formula & space group & measured & method & result \\
\hline
LaMnCoC2 & I-4m2 & - & DFT (r2SCAN) & enthalpy of formation -0.2 eV atom⁻¹ \\
Zr-Cu-In compound ZrCuIn & P-62m & - & DFT (r2SCAN) & average net Bader charge per Zr atom 1.44 e; average net Bader charge per Cu atom -1.06 e; average net Bader charge per In atom -0.38 e \\
NiGa & C2/m & NiGa (Pm-3m): formation enthalpy = -89.7 kJ/mol (give or take 0.02, by high-temperature direct synthesis calorimetry) & DFT (r2SCAN) & enthalpy of formation -0.4 eV atom⁻¹ \\
NiPd2O2(SeO4) & C2/c & - & r²SCAN+U & electron band mass 2.60 m_e \\
Li2AgPuBr8 (lithium silver plutonium bromide) & P-1 & - & r²SCAN+U & size of the spin moment per silver atom with spin-orbit interaction included 0.18 μB; size of the spin moment per plutonium atom with spin-orbit interaction included 3.84 μB \\
NpOBr & R-3m & - & r²SCAN+rVV10 shifted to the HSE06 gap & computed absorption edge offset above E_g 0.11 eV; absorption threshold for vertical transitions at α = 10 μm⁻¹ 2.44 eV; absorption coefficient at 589 nm from direct transitions 0.00 per μm; ideal PCE at 0.5 μm absorber thickness (direct transitions only) 14.8 % \\
C26H14Cl2N2O4 & P-1 & - & r²SCAN+rVV10 & Cl NQCC (absolute value) 68.1 MHz; Cl NQR frequency ν_NQR (highest line) 34.1 MHz \\
CaFeIrP2 (calcium iron iridium phosphide) & I-4m2 & - & DFT (r2SCAN) & EFG tensor eigenvalue V_zz for Ca -1.45 ×10²¹ V/m²; quadrupole asymmetry parameter for calcium 0.00; Ca NQCC (absolute value) 1.43 MHz; Ca NQR frequency ν_NQR (highest line) 0.307 MHz; EFG tensor eigenvalue V_zz for Fe 2.50 ×10²¹ V/m²; quadrupole asymmetry parameter for iron 0.17 \\
Nb-Pd-Al compound NbPdAl2 & P4/mmm & - & DFT (r2SCAN) & unscreened free-carrier plasma energy ħω_p 4.54 eV; smallest eigenvalue of the unscreened plasma frequency tensor 4.41 eV; energy of the lowest-lying plasmon 17.68 eV; α_s (opaque sample) 42 %; daylight transmission at 10 nm thickness 23 %; width of the energy range where the principal components of Re ε differ in sign 0.00 eV \\
Y2Ni4AsP3 & P-4m2 & - & DFT (r2SCAN) & Y 4d PDOS per atom integrated over occupied states 2.3; Ni 3d PDOS per atom integrated over occupied states 8.9; E_F-referenced center of mass of the occupied Ni 3d partial DOS -2.55 eV; As 4s PDOS per atom integrated over occupied states 1.6; E_F-referenced center of mass of the occupied As 4s partial DOS -12.24 eV; As 4p PDOS per atom integrated over occupied states 3.6 \\
Ba2CePuO6 & P21/c & - & hybrid DFT (HSE06) & computed bandgap energy 3.0 eV \\
NdYI6 & C2 & - & r²SCAN+rVV10 & volume 44 Å³/atom \\